Calculated properties

[PET-OMAD-S (machine-learned potential)] ScCuS2 (space group P3m1): Hill-averaged shear modulus GH = 39.99 GPa, Young's modulus (Voigt–Reuss–Hill average) = 104.8 GPa, elastic stiffness coefficient c11 = 155.8 GPa, elastic stiffness coefficient c12 = 60.37 GPa, elastic stiffness coefficient c13 = 60.10 GPa, elastic stiffness coefficient c33 = 155.1 GPa
[LDA (VWN)] KTaO3 (space group Pm-3m), -2% (001) biaxial strain: theoretical smallest direct gap = 2.679 eV; vs observed: unstrained KTaO3 (Pm-3m): smallest direct gap = 4.15 eV (295 K, spectroscopic ellipsometry)
[DFT-LDA] L12 TaIr3: average volume per atom = 14 Å³/atom; vs observed: volume = 14.70 Å³/atom (diffraction)
[DFT (PBEsol)] anti-CdI2-type Ag2F: lattice constant a = 2.944 Å, lattice parameter c = 5.743 Å, density = 9.041 g/cm3, mean nearest-neighbour distance = 2.454 Å; vs observed: a = 3, c = 5.73 Å (CdI2 type), density = 8.6 g/cm³ (298 K)
[EAM (force field)] AuAg (space group P4/mmm): average volume per atom = 17 Å³/atom
[DFT (PBEsol)] beta-BaCu2S2 (remark: doubtful): harmonic average of the effective mass of holes over crystal directions = 0.309 m_e
[DFT-LDA] ThCr2Si2-type BaZn2P2: theoretical band gap = 0.0 eV
[DFT-LDA] Ge: average volume per atom = 23 Å³/atom; vs observed: volume = 22.64 Å³/atom (298 K, diffraction)
[DFT (PBEsol)] chalcopyrite LiGaTe2 (space group I-42d), at 0.5 GPa: lattice constant a = 6.278 Å, lattice parameter c = 11.72 Å, density = 4.770 g/cm3, mean nearest-neighbour distance = 2.638 Å, minimum first-shell distance around Te = 2.616 Å, longest Te bond length in the first coordination shell = 2.705 Å; vs observed: LiGaTe2 (chalcopyrite, I-42d) at ambient pressure: a = 6.338, c = 11.701 Å (300 K, powder XRD)
[DFT (PBEsol)] InCu (space group P4/nmm): theoretical band gap = 0.0 eV
[non-SCC DFTB (tight binding)] BN (space group F-43m), +3.6% uniaxial strain along [001]: average volume per atom = 7 Å³/atom; vs observed: unstrained BN (F-43m): volume = 5.91 Å³/atom (diffraction)
[DFT (PBEsol)] 3C-SiC (space group F-43m), -1.2% [110] uniaxial strain: density = 3.230 g/cm3, mean nearest-neighbour distance = 1.881 Å, minimum first-shell distance around Si = 1.881 Å, longest Si bond length in the first coordination shell = 1.889 Å, mean transverse strain ε_trans = 0.190 %; vs observed: unstrained SiC (β, F-43m): density = 3.17 g/cm³ (whiskers)